crystal, symmetry, system, experiment, functional, remark, result
cadmium tin fluoride CdSnF6, "R-3, No. 148", "biaxial ε∥ = +3%, (0001) plane", -, PBE, without LO-TO splitting, highest zone-center phonon 574 cm-1
epsilon-FeSi-type nickel monosilicide, -, uniaxial strain ε = +1.5% along [110], -, PBE, -, "density of states within about 0.2 eV of the Fermi level 0.345 states/eV per atom; energy relative to the unstrained cell 1.227 meV/atom; uniaxial stress, positive in tension 1.823 GPa"
Pb4SnSeTe4, "R3m, No. 160", -, -, PBE, -, volume 33.8 Å³/atom
hafnium zirconium nitride HfZrN, "Cmmm, No. 65", uniaxial strain ε = -2% along [010], -, vdW-DF-cx, -, volume 15.4 Å³/atom
GeSe2, Fdd2, +2.25% biaxial strain in the (001) plane, -, PBE, -, volume 33.9 Å³/atom
Pb2CGe, "P3m1, No. 156", -, -, PBE, -, formation energy 0.77 eV/atom
Sr3GeSe, "P3m1, No. 156", -, -, PBE, -, formation energy -0.86 eV/atom
manganese palladium boride Mn5Pd5B2, "I-4, No. 82", -, -, PBE, -, formation energy -0.11 eV/atom
WSSe, -, "atomically thin sheet, uniaxial strain εxx = +1%, x ∥ shortest lattice vector", -, GLLB-SC, -, hole mass (harmonic mean over directions) 0.399 m_e
Co-Ni-Cu compound Co10NiCu, "P3m1, No. 156", -, -, MACE-MPA-0 (machine-learned potential), -, shear modulus (Hill average) 87.55 GPa; Young's modulus (Hill average) 228.1 GPa; elastic constant C11 324.6 GPa; elastic constant C12 151.6 GPa; elastic constant C13 103.4 GPa; elastic constant C33 370.9 GPa
akimotoite (MgSiO3), R-3, -, "formation enthalpy = -1509 kJ/mol (akimotoite, 298 K)", PBE, -, formation energy -2.68 eV/atom
CdZnSSe, "P3m1, No. 156", "biaxial ε∥ = +1.2%, (0001) plane", -, PBE, -, lowest optical phonon at the zone centre (negative if imaginary) 46.17 cm⁻¹
calcium zinc oxide Ca5ZnO6, "P-6m2, No. 187", "biaxial ε∥ = -1.5%, (0001) plane", -, HSE06@PBE, -, theoretical band gap 3.86 eV
hafnium tantalum molybdenum carbide Hf2Ta3MoC6, "Cm, No. 8", -, -, MACE-MPA-0 (machine-learned potential), without LO-TO splitting, highest zone-center phonon 732 cm-1
Pd3Nb2Se8, Pbam, -, -, HSE06@PBE, -, theoretical band gap 0.95 eV
copper aluminum titanium oxide CuAlTi2O6, "R3, No. 146", "biaxial ε∥ = +2.4%, (0001) plane", -, HSEsol, -, theoretical band gap 2.25 eV
hafnium dioxide (HfO2), "Pca21, No. 29", "biaxial ε∥ = +1%, (001) plane", -, PBEsol, -, "hole mass (harmonic mean over directions) 1.843 m_e; mean in-plane stress, positive in tension 4.698 GPa"
Ga2GeSiO7, "Cm, No. 8", -, -, revPBE, doubtful, hole mass (harmonic mean over directions) 2.101 m_e
sodium manganese cobalt oxide Na4Mn7CoO16, "P2/m, No. 10", -, -, PBE+U, -, formation energy -1.89 eV/atom
ordered Hg0.75Zn0.25, "Fm-3m, No. 225", -, -, PBEsol, -, formation energy 0.11 eV/atom
Ag-Cu-In compound AgCuIn2, "Pmm2, No. 25", under 16 GPa pressure, -, PBEsol, -, density of states within about 0.2 eV of the Fermi level 0.236 states/eV per atom; mean Fermi velocity 9.770 10⁵ m/s
manganese vanadium bismuth bromide MnVBi2Br2, "Pm, No. 6", -, -, MS2, not the ground state, theoretical band gap 0.00 eV
cesium lithium cobalt fluoride Cs2LiCo3F12, "C2/m, No. 12", -, -, r2SCAN, -, largest spin moment on one atom 3.220 μB
MnGeO4, "Cmmm, No. 65", -, -, revPBE, -, magnetic moment 0.00 μB/atom
MgZnSi2O6, Cm, +1% biaxial strain in the (100) plane, -, PBEsol, -, lattice constant a 12.58 Å; lattice constant b 2.927 Å; lattice constant c 5.665 Å; density 3.917 g/cm³; mean distance to the nearest neighbour 1.712 Å; shortest distance from Mg to its first shell of neighbours 1.995 Å
cobalt monoaluminide (CoAl), "R-3m, No. 166", "biaxial ε∥ = +1%, (0001) plane", -, PBE, doubtful, density of states within about 0.2 eV of the Fermi level 0.861 states/eV per atom
LiCrSi2O6 pyroxene, "C2/c, No. 15", spin-unpolarized, "LiCrSi2O6 (C2/c): volume = 10.15 Å³/atom (335 K, diffraction)", PBE, -, volume 10.1 Å³/atom
hafnium(IV) silicate (HfSiO4), "R-3m, No. 166", -, -, PBE, doubtful, hole mass (harmonic mean over directions) 1.957 m_e
tantalum(V) oxide (Ta2O5), "Cmmm, No. 65", -, Ta2O5 (phase not stated): band gap = 3.9 eV, rSCAN, -, theoretical band gap 2.58 eV
ordered AlP0.5As0.5, "R3m, No. 160", under 3 GPa pressure, -, GW (G0W0@PBE), -, theoretical band gap 1.99 eV
aluminium arsenide (AlAs), -, atomically thin sheet, -, PBEsol, -, electron affinity 4.18 eV
zirconium chloride (ZrCl4), "P2/c, No. 13", -, volume = 27.82 Å³/atom (diffraction), SevenNet-l3i5+D3(BJ) (machine-learned potential), -, volume 27.7 Å³/atom